First-principles data

boron nitride in Fmm2 was studied in GW (G0W0@PBE), where its calculated minimum direct band gap equals 6.236 eV. In the lab, BN (hexagonal (layered), P63/mmc) shows a smallest direct gap of 6.42 eV (film, 300 K, photocurrent excitation spectroscopy).
potassium hexafluoromolybdate(III) in Fm-3m (5 GPa) was studied in DFT (LDA), where its total magnetic moment per atom equals 0.30 μ_B/atom.
In3Ga2Sb2As3 in R3m was studied in revPBE+D3(BJ) (remark: doubtful: it includes the strain energy of another functional's geometry), where its E_f equals -0.06 eV atom⁻¹.
ZrNb2WN4 in Cm was studied in WC, where its density of states N(E) averaged over approximately EF ± 0.2 eV equals 0.280 states/eV per atom.